Simulation summary

Calculations on IrPtGeSi(010) surface (Pmc21, orthorhombic) (18.2 Å film) with r²SCAN+SOC yield an electron work function of 4.88 eV.
Calculations on the (100) surface of PdNiSi2 (Pmn21) (10.2 Å film) with PBE yield an electron work function of 4.69 eV.
With BLYP, we obtain for NbCd3(111) surface (Pm-3m, cubic) (4.9 Å film) an electron work function of 3.38 eV.
With r2SCAN, we obtain for MoReS2Te2(110) surface (Imm2, orthorhombic) (15.3 Å film) an electron work function of 4.73 eV.
With PBEsol, we obtain for ZnSnN2(11-20) surface (P-6m2, hexagonal) (3.6 Å film) an electron work function of 4.53 eV. Experimentally, ZnSnN2 (Pna21) has a work function of 4.04 eV (film, (001) face, UPS).
With PBE, we obtain for hcp Hf(0001) surface (P63/mmc, hexagonal) (22.7 Å film) an electron work function of 4.37 eV. Experimentally, Hf (P63/mmc) has a work function of 3.53 eV (Richardson plot, bulk metal, thermionic emission).
Calculations on B1 InN(001) surface (11.6 Å film) with PBEsol yield an electron work function of 4.32 eV.
With AM05, we obtain for a (111)-cut slab of Mo (about 8 Å thick, with Fe for the outermost Mo) an electron work function of 4.29 eV.
With PBEsol, we obtain for Heusler VMn2Al(110) surface (Fm-3m, cubic) (4.1 Å film) (remark: doubtful) an electron work function of 4.61 eV.
Calculations on a free-standing 2D crystal of HfTi2ZrSe7Te with PBEsol yield an electron work function of 5.23 eV.
With r2SCAN, we obtain for Fe(111) surface (Fm-3m, cubic) (11.8 Å film) (remark: doubtful) an electron work function of 5.23 eV. Experimentally, Fe (Im-3m) has a work function of 4.81 eV ((111) face).
With PBE, we obtain for HfTiN2(010) surface (C2/m, monoclinic) (4.6 Å film) an electron work function of 3.37 eV.
With PBE, we obtain for a (100) film of Pt2GeSi (about 8 Å thick ({110} on the underlying tetragonal axes)) an electron work function of 4.92 eV.
Calculations on tetragonal WSi2(001) surface (I4/mmm, tetragonal) (7.9 Å film) with PBEsol yield an electron work function of 4.56 eV. When WSi2 (I4/mmm) is measured, the work function is 4.7 eV (300 K).
With r2SCAN, we obtain for CuO(101) surface (P42/mmc, tetragonal) (5.1 Å film) an electron work function of 5.77 eV. Experiment gives CuO (tenorite, C2/c) a work function of 5.3 eV.
With LDA, we obtain for the (11-20) face of niccolite (NiAs) (5.5 Å film) an electron work function of 5.01 eV.